Calculated properties

Task: estimate the r2SCAN+D3(BJ) result for triclinic Al2Cl2IBr3 in P1.
Answer: ρ 3.701 g/cm³, mean nearest-neighbor separation 2.442 angstrom, lattice parameter a 6.188 angstrom, length of lattice vector b 6.372 angstrom, unit cell dimension c 6.674 angstrom and mean nearest-neighbour (NN) distance of bromine for a coordination number of 2 2.503 angstrom

Q: What does HISS give for trigonal Ti5NbN6 in P-3m1?
A: The calculated bandgap energy is 0.00 eV.

Task: estimate the optB88-vdW result for orthorhombic ZnZr3 in Cmcm (cell parameters taken from MgZr3).
Answer: calculated bandgap energy 0.00 eV

Task: estimate the MACE-MPA-0 (machine-learned potential) result for HgAl4As4S in R3m (on the lattice of HgGa4As4S) (remark: without LO-TO splitting).
Answer: maximum zone-center phonon frequency (no LO-TO splitting) 402 cm⁻¹

Q: What does r²SCAN give for monoclinic Hg3Zn3Se2S2Te2 in Cm?
A: The atomic volume is 26.8 Å³/atom.

Task: estimate the GGA-PBEsol result for tetragonal VNi2Zn in P4/mmm.
Answer: bulk modulus K 197 GPa

Task: estimate the HSE result for cubic CaLaAg2 in Fm-3m.
Answer: mean density of states in a window of roughly ±0.2 eV centred on E_F 0.749 states/eV per atom and avg. Fermi velocity v_F 4.973 10⁵ m/s

Task: estimate the MACE-MPA-0 (machine-learned potential) result for AlNO4 in I-4.
Answer: bulk modulus K 66 GPa

Q: What does GGA-PBEsol give for tetragonal K2HgSiSe4 in I-42m (-1.2% uniaxial deformation along [001]) (remark: without LO-TO splitting)?
A: The maximum zone-center phonon frequency (no LO-TO splitting) is 390 cm⁻¹.

Q: What does GGA-PBEsol give for orthorhombic BaMg2O3 in Immm?
A: The atomic volume is 13.1 Å³/atom.

Task: estimate the SCAN result for Cs2HfCl4Br2 in C2/m (remark: doubtful: it includes the strain energy of another functional's geometry).
Answer: E_form -2.22 eV/atom

Task: estimate the mBEEF result for tetragonal Ba2HfSe4 in I4/mmm ((001) plane strained biaxially by +1%).
Answer: calculated bandgap energy 0.90 eV

Task: estimate the r²SCAN result for triclinic CuHg2GaTeS3 in P1.
Answer: E_form -0.40 eV/atom

Q: What does HSE give for rhombohedral LiNi in R-3m?
A: The calculated bandgap energy is 0.00 eV.

Q: What does r²SCAN give for tetragonal Zr3ZnAl2 in P4/mmm?
A: The ρ is 5.750 g/cm³, the mean nearest-neighbor separation is 2.958 angstrom, the lattice parameter a is 3.038 angstrom, the unit cell dimension c is 12.30 angstrom and the average distance from the Zr site to its 14 nearest neighbors is 3.150 angstrom.

Q: What does HSE give for PdTeSe in P3m1?
A: The atomic volume is 21.9 Å³/atom.

As measured, unstrained Fe (Im-3m) has a volume of 11.64 Å³/atom (10 K, diffraction).
Q: What does r²SCAN give for hcp iron in P63/mmc ((11-20) plane strained biaxially by +0.75%)?
A: The atomic volume is 10.0 Å³/atom.

Task: estimate the LDA result for LaCePt2In6 in Amm2.
Answer: magnetic moment per atom 0.07 Bohr magnetons per atom

Q: What does DD-r2SCANH give for monoclinic CsK2In2I5 in C2/m?
A: The calculated bandgap energy is 3.56 eV.

Task: estimate the EV93 result for monoclinic Mg6S2Te3Se in Cm.
Answer: harmonic average of the effective mass of holes over crystal directions 0.553 mₑ

Task: estimate the r²SCAN result for tetragonal AlB4N5 in I-4m2.
Answer: lattice parameter a 2.644 angstrom, unit cell dimension c 19.15 angstrom, ρ 3.479 g/cm³, mean nearest-neighbor separation 1.613 angstrom, shortest Al–X distance (X in the first shell) 1.809 angstrom and longest Al bond length in the first coordination shell 1.809 angstrom

Q: What does r²SCAN give for monoclinic Cu2AgZn in Pm?
A: The bulk modulus K is 130 GPa.

Q: What does GGA-PBEsol give for hexagonal CsNbS2 in P-6m2?
A: The bulk modulus K is 76 GPa.

Q: What does r²SCAN give for L10 NbIr ((110) plane strained biaxially by +0.8%)?
A: The mean density of states in a window of roughly ±0.2 eV centred on E_F is 0.784 states/eV per atom, the avg. Fermi velocity v_F is 6.393 10⁵ m/s, the E(ε) − E(0) is 1.938 meV per atom and the average in-plane stress (σ_xx + σ_yy)/2 (tensile > 0) is 2.356 GPa.

Q: What does r²SCAN give for trigonal Ga4P2AsSb in P3m1 (+2% uniaxial deformation along [1-100])?
A: The atomic volume is 23.2 Å³/atom.

Task: estimate the GGA-PBEsol result for tetragonal LuInV2O8 in I-4.
Answer: E_form -2.53 eV/atom

Q: What does HSE give for tetragonal PtRh4Au4 in I4/mmm (remark: doubtful)?
A: The mean density of states in a window of roughly ±0.4 eV centred on E_F is 0.572 states/eV per atom and the formation energy referenced to the I4/mmm phases of Pt5Au4 and Rh5Au4 is -67.73 meV per atom.

Q: What does GGA-PBEsol give for orthorhombic Sc2ZnCdSn2 in Amm2?
A: The mean density of states in a window of roughly ±0.4 eV centred on E_F is 0.450 states/eV per atom and the highest phonon frequency at q = 0 for the cell used in the calculation is 221.3 cm⁻¹.

Q: What does SevenNet-l3i5 (machine-learned potential) give for Eu4SSe2Te in Cmmm?
A: The E_form is -1.96 eV/atom.

Task: estimate the GGA-PBEsol result for cubic ZrCu4Al in F-43m.
Answer: bulk modulus K 151 GPa

Task: estimate the BEEF-vdW result for tetragonal RhZnAl4 in I41/amd.
Answer: E_form -0.33 eV/atom

Task: estimate the GGA-PBEsol result for cubic HgTl in Pm-3m (remark: without LO-TO splitting).
Answer: maximum zone-center phonon frequency (no LO-TO splitting) 63 cm⁻¹